Computed values

When MgO(100) on top of Ba3P4(010), coincidence cell 2 is calculated with r2SCAN+rVV10 with HSE06 band edges, the valence-band offset (MgO minus Ba3P4) is -3.09 eV and the conduction-band offset (MgO minus Ba3P4) is 2.53 eV.
When Ru(0001) on In2O3(0001) (corundum structure) is calculated with r2SCAN+rVV10, the interfacial spacing d is 2.31 Å.
We ran r2SCAN on Y2O6 (R-3c, rhombohedral) and found that its lattice mismatch strain on Si(111) (best symmetry-preserving match) is 16.4 %, its minimum matching area on Si(111) within 2% lattice mismatch is 116 Å², its misfit strain for the best simple symmetry-preserving match to Si(111) is 16.4 % and its epitaxial strain on Si(111) (best simple match) is 16.4 %.
When La2SiO5(100) deposited on BeS(110) is calculated with r2SCAN+rVV10, the work of separation W_sep is 0.782 J m-2, the d_min (film–substrate) is 1.54 Å and the interface dipole is -1.80 eV.
We ran a learned potential, on a structure that it relaxed and DFT didn't on Pd8Mg2P (P4/mmm, tetragonal) (partner: Cu(001), face: (0 0 1)) and found that its work of adhesion to Cu(001) from a machine-learning potential (structure relaxed with the potential, not with DFT) is 3.58 J m-2 and its wetting ratio with Cu(001) from a machine-learned potential (structure relaxed with that potential, not with DFT) is 0.94.
We ran r2SCAN+rVV10 on NiAl(111) deposited on La4Ti3O12(01-12) (remark: this method failed a lab check: work of separation) and found that its work of separation W_sep is 1.53 J m-2.
When YGa2 (P42/mmc) is calculated with r2SCAN, the V/N is 20.9 Å³/atom. Experiment gives YGa2 (P6/mmm) a volume of 21.05 Å³/atom (diffraction).
We ran r2SCAN on In2Sc6B (Fm-3m, cubic) and found that its shear modulus is 52 GPa and its modulus of elasticity in tension is 124 GPa.
We ran r2SCAN+rVV10 with HSE06 band edges on NaCl(100) on top of AgCl(100), coincidence cell 2 and found that its valence-band offset (NaCl minus AgCl) is -1.50 eV and its conduction-band offset (NaCl minus AgCl) is 2.82 eV.
We ran r2SCAN on WSi2 in contact with InGaAs2(110) and found that its interfacial energy is 1.90 J m-2.
We ran r2SCAN+rVV10 on TaIr3(100) deposited on CuAlTe2(001) and found that its d_min (film–substrate) is 2.47 Å and its interface dipole is -0.384 eV.
When the GaIrTi6(312) surface (Pm-3, cubic) is calculated with PBEsol, the workfunction is 3.70 eV.
When Si(110) deposited on Ho2O3(110) is calculated with r2SCAN+rVV10, the work of separation W_sep is 2.00 J m-2, the d_min (film–substrate) is 1.68 Å and the interface dipole is 2.87 eV.
We ran r2SCAN+rVV10 with HSE06 band edges on monoclinic HfO2(10-1) on top of ZnTe(110) and found that its valence-band offset (HfO2 minus ZnTe) is -2.87 eV and its conduction-band offset (HfO2 minus ZnTe) is 0.758 eV.
When NiSb(10-11) deposited on MgO(100) is calculated with r2SCAN+rVV10, the d_min (film–substrate) is 1.97 Å and the interface dipole is 1.43 eV.
When NaCl(100) deposited on KNbO3(100) is calculated with r2SCAN+rVV10, the work of separation W_sep is 0.301 J m-2, the d_min (film–substrate) is 2.44 Å and the interface dipole is 1.28 eV.